compound, symmetry, system, theory, remark, result, lab value
Al2PAs, P3m1, +3.6% shear strain between [0001] and [1-100], PBEsol+D3(BJ)-ATM, -, directionally averaged hole effective mass (harmonic mean) 0.356 m_e; ΔE vs. the undeformed cell 2.801 meV/atom; tangential stress 1.179 GPa, -
Nb3WCo12, P4/mmm, -, PET-OMat-S (machine-learned potential), -, modulus of rigidity (Hill average) 116.4 GPa; E_VRH 295.2 GPa; elastic stiffness coefficient c11 312.9 GPa; elastic stiffness coefficient c12 161.1 GPa; elastic stiffness coefficient c13 161.6 GPa; elastic stiffness coefficient c33 313.2 GPa, -
rhombohedral RbLiTa₂O₆, R3m, -, DFT (PBEsol), -, me* 0.58 m_e, -
orthorhombic NiAg₂, Immm, -, DFT (r2SCAN), -, average volume per atom 14.9 Å³/atom, -
alpha-gallia, -, -, DFT-LDA, doubtful: it includes the strain energy of another functional's geometry, formation enthalpy -2.13 eV atom⁻¹, "Ga2O3 (C2/m): formation enthalpy = -1089 kJ/mol (298 K, Kubaschewski thermochemical tables)"
trigonal Ga₂AlN₂As, P3m1, +3.6% uniaxial strain along [11-20], DFT (PBEsol), -, calculated band gap 0.00 eV, -
indium sulphide, -, "two-dimensional (2D) nanosheet, on the lattice of Sb2S3", DFT-LDA, -, directionally averaged hole effective mass (harmonic mean) 0.578 m_e, -
Heusler VNi₂Sn, -, -, DFT (PBE), not the ground state, average volume per atom 13.8 Å³/atom, volume = 13.74 Å³/atom (diffraction)
tetragonal Ba₂BiTaO₆, P4/mmm, at 12 GPa, DFT-LDA, -, calculated band gap 0.00 eV, "Ba2BiTaO6 (R-3): band gap = 3.2 eV (film, 40 nm, optical absorption)"
rhombohedral MnNiSe₂, R3̄m, -, MACE-MPA-0 (machine-learned potential), -, bulk modulus 82 GPa, -
rhombohedral manganese(II) selenide, R3̄m, -, PBEsol+U, -, average volume per atom 20.0 Å³/atom, MnSe (P63mc): volume = 24.70 Å³/atom (diffraction)
monoclinic Ti₆CN₅, C2/m, +2.25% biaxial strain in the (100) plane, PET-OMat-S (machine-learned potential), -, average volume per atom 10.0 Å³/atom, -
monoclinic Ga₂Al₃P₃As₂, Cm, "-4.5% biaxial strain in the (100) plane, other dimensions held", PBE0@PBE, -, calculated band gap 2.30 eV, -
orthorhombic GeSiO₄, Pmn2₁, +2.4% biaxial strain in the (001) plane, DFT (PBE), -, me* 0.33 m_e, -
PdPtSe4O10, P-1, -, HSE06@PBE, -, calculated lowest direct band-gap energy E_dir 2.225 eV, -
orthorhombic MgCd₂SSe₂, Imm2, -2.4% biaxial strain in the (001) plane, DFT (PBE), -, average volume per atom 26.8 Å³/atom, -